Computed values

Compound	Symmetry	Case	Method	Result	lab value
SrMg<sub>2</sub>NiF<sub>8</sub>	P2/m, #10	120° spiral magnetic order	r²SCAN	magnetization M 0.00 μ_B/atom	-
Se	C222<sub>1</sub>, #20	-	rev-vdW-DF2	V/N 28.2 Å3/atom	Se (P21/c): volume 29.81 Å³/atom (299 K, diffraction)
C<sub>12</sub>H<sub>8</sub>O<sub>4</sub>S<sub>4</sub>	C222<sub>1</sub>, #20	-2.4% (001) biaxial strain	HSE06+D3(BJ)	calculated lowest direct bandgap 2.518 eV	-
BiGa<sub>2</sub>AlN<sub>4</sub>	Ama2, #40	-	r²SCAN	V/N 13.1 Å3/atom	-